- ZnCrRhO₄ (Imma, orthorhombic): r2SCAN+U magnetic moment 0.00 μB/atom
- LiNO3 (P4332): derived from DFT (r2SCAN) band gap of the r2SCAN starting point for G0W0 4.40 eV
- IrMoO₅ (P2₁/c, monoclinic): r2SCAN+rVV10 formation energy -1.55 eV atom⁻¹
- ScFeGa₃ (Pm3̄m, cubic): r2SCAN meta-GGA (remark: the magnetic order is undecided) maximum local magnetic moment 2.37 Bohr magnetons, μ_0M_s 0.09 T, magnitude of the spin polarization at the Fermi level 2 %, energy of the lowest non-ferromagnetic order relative to the ferromagnetic state -167 meV per magnetic atom
- Zr₅B₄ (Pnma, orthorhombic): r2SCAN meta-GGA crystallographic density D_x 6.22 g/cm³, energy relative to the most stable decomposition products 156 meV/atom, E_coh per atom 6.47 eV atom⁻¹, DOS(E_F) 0.70 per eV per atom
- Sn₂NbSiS₆ (P1, triclinic): r2SCAN+rVV10 volume 22.9 A^3/atom
- Sb₂O₃ (Pnma, orthorhombic), ISPIN = 1: r2SCAN+rVV10 volume 17.2 A^3/atom [experimental value: Sb2O3 (Fd-3m): volume = 17.34 Å³/atom (diffraction)]
- NiSi2O5 (C2/c): r2SCAN+U calculated band gap 3.97 eV
- BaGa₂MoS₆ (Pc, monoclinic): r2SCAN meta-GGA volume 25.4 A^3/atom
- Nb₅Si₃ (I4/mcm, tetragonal), compare: mixture: RPBE volume calculated with the RPBE functional 16.47 A^3/atom, RPBE enthalpy of formation ΔH_f at 0 K -0.673 eV atom⁻¹ [experimental value: volume = 15.91 Å³/atom (diffraction), formation enthalpy = -116 kcal/mol (298 K)]
- CuCoB₂O₅ (P2₁/c, monoclinic): r2SCAN+U calculated band gap 1.42 eV
- pyrochlore Bi₂Zr₂O₇: G0W0 with spin-orbit coupling calculated band gap 3.65 eV [experimental value: Bi2Zr2O7 (defect fluorite, Fm-3m): band gap = 2.27 eV (powder, UV-Vis-NIR diffuse reflectance)]
- ZnBeTe2 (I-42d), compare: mixture: BEEF-vdW formation energy calculated with the BEEF-vdW functional -0.397 eV atom⁻¹, standard deviation σ_BEEF of the formation energy E_f 0.081 eV atom⁻¹, ensemble error estimate for the energy with respect to the mixture of competing phases 9 meV/atom, fraction of ensemble samples in which its formation from the competing phases is energetically favourable 13 %
- CoO (C2/m, monoclinic): r2SCAN+U shear modulus G 70 GPa, Young's modulus 186 GPa [experimental value: CoO (cubic, Fm-3m): Young's modulus = 186 GPa (293 K, polycrystal average from single-crystal data); CoO (rock salt, Fm-3m): shear modulus = 72.18 GPa (single crystal, 303 K, Hill average from single-crystal constants, ultrasonic pulse)]
- Cu2Ge2Te3 (P31): r2SCAN+rVV10 magnetic moment 0.00 μB/atom
- CrVF₇ (Cm, monoclinic): r2SCAN+U+rVV10 crystallographic density D_x 3.65 g/cm³, energy relative to the most stable decomposition products 322 meV/atom, DOS(E_F) 0.17 per eV per atom
- TaVO₄F₂ (P1, triclinic): r2SCAN meta-GGA formation energy -2.96 eV atom⁻¹
- Be₃₇Si₅P₂₆ (C222, orthorhombic): SCAN magnetic moment 0.00 μB/atom
- Li₄O (P2₁/m, monoclinic): r2SCAN meta-GGA formation energy -1.17 eV atom⁻¹
- Ti₄MnAl₃ (P4/mmm, tetragonal): r2SCAN meta-GGA bulk modulus 109 GPa
- SrPtAs (P6₃/mmc, hexagonal): r2SCAN meta-GGA crystallographic density D_x 8.36 g/cm³, energy relative to the most stable decomposition products 15 meV/atom, E_coh per atom 4.60 eV atom⁻¹, DOS(E_F) 0.63 per eV per atom
- CaAuGaO4 (C2/c): r2SCAN meta-GGA crystallographic density D_x 6.67 g/cm³, energy relative to the most stable decomposition products 34 meV/atom, E_coh per atom 4.63 eV atom⁻¹
- Hf₄PtSi₅ (Pmmn, orthorhombic): r2SCAN meta-GGA volume 16.2 A^3/atom
- MgAuInSe₂ (P3̄, trigonal): r2SCAN+rVV10 magnetic moment 0.00 μB/atom